Experimentally, AuAl2 (Fm-3m) has a volume of 18.00 Å³/atom (diffraction). DFT (PBE) predicts that fluorite-type AuAl$_2$ has a volume of 19 Å³ per atom.

r2SCAN meta-GGA predicts that low cristobalite (silica) (+1.5% (001) biaxial strain) has an energy relative to the unstrained cell of 1.170 meV/atom and a mean in-plane stress, positive in tension of 0.843 GPa.

GFN1-xTB (tight binding) gives SnSi3 [P21/m] a lowest optical phonon at the zone centre (negative if imaginary) of -48.61 cm⁻¹.

PBEsol+D3 gives orthorhombic In$_2$S$_3$ (indium(III) sulfide) [Imm2] (remark: doubtful: it includes the strain energy of another functional's geometry) an energy relative to the I41/amd structure of 67.31 meV/atom.

PET-OMAD-S (machine-learned potential) predicts that Ag2CuIn3Sn2 [Pm] has a volume of 22 Å³ per atom.

DFT-LDA predicts that tetragonal Cu$_3$Ag$_3$N$_2$ [P-4m2] (+1.5% uniaxial deformation along [110], cell otherwise fixed) has a hole mass (harmonic mean over directions) of 0.272 m_e.

DFT (PBEsol) predicts that hexagonal ordered LaRu$_3$Si$_{0.5}$Ge$_{1.5}$ [P-6m2] (-3.6% (0001) biaxial strain) has a volume of 16 Å³ per atom.

PET-OMAD-S (machine-learned potential) predicts that cubic BiAgPd$_2$ [Fm-3m] has a formation energy of -0.2 eV per atom.

DFT (PBE) gives monoclinic NiTiSi$_4$ [P2/c] (under 5 GPa) a theoretical band gap of 0.0 eV.

DFT (PBEsol) predicts that trigonal HfSiC$_2$ [P3m1] has a density of 7.343 g/cm³, a mean distance to the nearest neighbour of 1.985 Å, a lattice constant a of 3.304 Å, a lattice constant c of 16.55 Å and a mean distance from the Hf site to its 4 nearest neighbours of 2.119 Å.

PET-OMat-S (machine-learned potential) gives HgZnS2 [P3m1] (+2% biaxial strain in the (11-20) plane) an energy relative to the unstrained cell of 5.806 meV/atom and a mean in-plane stress, positive in tension of 1.965 GPa.

As measured, ZrSiO4 (I41/amd) has a volume of 10.94 Å³/atom (diffraction). rigid-ion Morse (force field) gives ZrSiO4 [P21212] a volume of 11 Å³ per atom.

DFT (PBE) predicts that Ta3NbWMo3 [Cmm2] has a lattice constant a of 3.234 Å, a lattice constant b of 4.633 Å, a lattice constant c of 18.01 Å, a density of 13.63 g/cm³, a mean distance to the nearest neighbour of 2.768 Å and a shortest distance from Nb to its first shell of neighbours of 2.770 Å.

DFT (PBEsol) predicts that SiSn [Pm] (remark: doubtful) has a density of states within about 0.2 eV of the Fermi level of 0.071 states/eV per atom.

PET-OMAD-S (machine-learned potential) gives orthorhombic Pd$_2$Ag$_2$Au [Aea2] a volume of 18 Å³ per atom.

SCAN predicts that NbMoTe4 [P-6m2] (+3.6% biaxial strain in the (0001) plane) has a density of states within about 0.2 eV of the Fermi level of 0.511 states/eV per atom.

r2SCAN meta-GGA gives trigonal YIn$_2$ScN$_4$ [P3m1] (+3% (11-20) biaxial strain) (remark: doubtful) an energy relative to the unstrained cell of 14.62 meV/atom.

DFT (PBE) gives tetragonal Cu$_3$VO$_4$ (copper(I) vanadate) [I-42m] a lattice constant a of 4.591 Å, a lattice constant c of 9.052 Å, a density of 5.319 g/cm³, a mean distance to the nearest neighbour of 1.881 Å, a shortest distance from O to its first shell of neighbours of 1.777 Å and a longest distance from O to its first shell of neighbours of 1.777 Å.

DFT (PBEsol) predicts that orthorhombic Ti$_2$TaZrSi$_4$ [Pmmm] (under 6 GPa) has a density of states within about 0.2 eV of the Fermi level of 0.506 states/eV per atom.

r2SCAN meta-GGA predicts that anatase-type zirconium dioxide [I4$_1$/amd] (remark: doubtful) has a hole mass (harmonic mean over directions) of 1.206 m_e.

PBE+D3(BJ) gives TaS2 [R-3m] (-0.5% biaxial strain in the (0001) plane) a density of states within about 0.2 eV of the Fermi level of 0.466 states/eV per atom, an energy relative to the unstrained cell of 0.717 meV/atom and a mean in-plane stress, positive in tension of -1.086 GPa.

PBE+U predicts that orthorhombic Co$_2$IrGd$_2$Ge$_5$ [Ima2] has a lattice constant a of 5.919 Å, a lattice constant b of 11.80 Å and a lattice constant c of 9.929 Å.

r2SCAN meta-GGA gives orthorhombic ordered In$_{0.5}$Al$_{0.5}$As$_{0.25}$Sb$_{0.75}$ [Imm2] (under 0.5 GPa) a longest distance from Sb to its first shell of neighbours of 3.043 Å and a change in volume of -1.020 %.

DFT (PBE) predicts that InB5AsSb5 [Cm] has a density of states within about 0.4 eV of the Fermi level of 0.114 states/eV per atom.